Computed values

Crystal, Symmetry, System, Method, Remark, Result, observed
ZrMoMn, Imma, -, "r2SCAN, for the best-conducting or the mean polarisation", above a zero of ε1 at 0.74 eV that is too damped to count, energy of the lowest plasmon for the best-conducting or the mean polarisation 10.19 eV, -
(10-1) InS3Sc6 surface, P21/m, -, r2SCAN, -, surface energy 1.0 J/m², -
CF2Ho2, P-3m1, -, HSE06+D3, 4f levels left out, calculated least direct gap 2.12 eV, -
Hf3N2O3, Cmcm, -, BSE on r2SCAN, -, linear dichroism of the N K edge 2.01 Mb; depth of the N K edge's first peak under the conduction band by the Bethe-Salpeter equation 0.4 eV, -
OsSc2Zn, Fm-3m, -, r2SCAN, -, calculated band gap 0.0 eV, -
CdSiAsP, Cc, -, HSE06, -, calculated band gap 1.8 eV, -
Fe4Ni, Fmmm, -, r2SCAN, -, density 8.13 g/cm³; energy above competing phases 36 meV/atom; cohesive energy 4.68 eV/atom; states at Fermi level 0.77 per eV per atom, -
beta-bismuth tetratitanate, -, -, HSE06, -, calculated least direct gap 4.02 eV; density 6.33 g/cm³; energy above competing phases 2 meV/atom, "Bi2Ti4O11 (C2/c): density 6.1 g/cm³ (single crystal, pycnometric)"
L12 GaNi3, -, -, r2SCAN, -, volume 11 Å³ per atom, -
Ga4SnSb2Se, I-42m, "temperature: 600, bands: hse06, doping: 19", "Boltzmann transport at a constant relaxation time (r2SCAN's bands fitted to HSE06's, with spin-orbit coupling)", -, Seebeck coefficient with 10¹⁹ electrons per cm³ at 600 K from the bands alone -215 μV/K; conductivity mass with 10¹⁹ electrons per cm³ at 600 K 0.14 mₑ; complexity factor with 10¹⁹ electrons per cm³ at 600 K 2.5; peak power factor with electrons at 600 K for 10 fs 13.1 μW/(cm K²); peak power factor with electrons at 600 K for 10 fs along the best axis 13.6 μW/(cm K²); ratio of the best axis's peak power factor with electrons at 600 K to the worst axis's at that doping 1.1, -
Ge2Pt7Y, I4/mmm, -, PBEsol, -, logarithmic mean energy of the phonons that couple 11.9 meV; product of λ and the phonons' mean square energy 39 meV², -
Ba5In4S7Te4, Imm2, -, DD-r2SCANH with spin-orbit coupling, -, calculated band gap 2.5 eV, band gap 2.13 eV (optical absorption edge)